DFT results

3R-molybdenum disulfide, shear strain of +3.6% between the [1-100] and [0001] directions | GFN1-xTB (tight binding) (remark: doubtful: it relaxed to a cell whose proportions differ from the given one's by over 8%) | computed lowest direct bandgap: 1.375 eV
cubic InO6Sr2Ta (Fm-3m) | PBEsol | computed lowest direct bandgap: 4.256 eV; vs experiment: InO6Sr2Ta (P21/c): band gap 3.84 eV (powder, diffuse reflectance)
tetragonal KO2RbZn (I4mm) | B3PW91 | computed lowest direct bandgap: 3.816 eV
monoclinic AlBN2 (Pm) | HSEsol | computed lowest direct bandgap: 4.425 eV
tetragonal N2SrTi (P4/nmm) | mBJ | computed lowest direct bandgap: 1.611 eV; vs experiment: band gap 1.63 eV (polycrystal, optical absorption edge)
tetragonal BaLiSb2Sc (I-4m2) | PBEsol (remark: doubtful: the gap is so narrow that the bands may be crossed or inverted) | computed lowest direct bandgap: 0.429 eV
SiC (P42/mnm), +1.6% biaxial strain in the (001) plane, other dimensions held | r2SCANh | computed lowest direct bandgap: 4.099 eV; vs experiment: unstrained SiC (cubic, F-43m): smallest direct gap 6.0 eV (300 K)
trigonal Pb3SSe2 (P-3m1) | PBEsol | computed lowest direct bandgap: 0.176 eV
rhombohedral Ba2Br6KTl (R3) | HSE06 | computed lowest direct bandgap: 5.216 eV
tetragonal GaNaO4Zn2 (I-42m), (110) plane strained biaxially by +1% | HSE12 | computed lowest direct bandgap: 3.823 eV
beta-silicon nitride (P63/m) | DD-r2SCANH | computed lowest direct bandgap: 7.218 eV; vs experiment: Si3N4 (cubic spinel, Fd-3m): band gap 4.8 eV (powder, soft X-ray absorption and emission spectroscopy)
tetragonal Ba2LaNbO6 (I4/m), +0.8% uniaxial deformation along [100] | WC | computed lowest direct bandgap: 3.160 eV
Li2BaTiO4 (I-42m), +0.75% uniaxial strain along [001] | HSE06 | computed lowest direct bandgap: 6.227 eV
rhombohedral AlGa3InN5 (R3m), (0001) plane strained biaxially by -0.8% | r²SCAN | computed lowest direct bandgap: 1.131 eV
orthorhombic Mg4S5Sn (Immm) | HSE06 | computed lowest direct bandgap: 1.796 eV | hole effective mass (harmonic mean over directions): 0.238 mₑ
3R-MoSe2 (R3m) | optB86b-vdW | computed lowest direct bandgap: 1.502 eV; vs experiment: MoSe2 (2H, P63/mmc): smallest direct gap 1.69 eV (single crystal, 77 K, A exciton series limit, E perpendicular to c, exciton absorption series)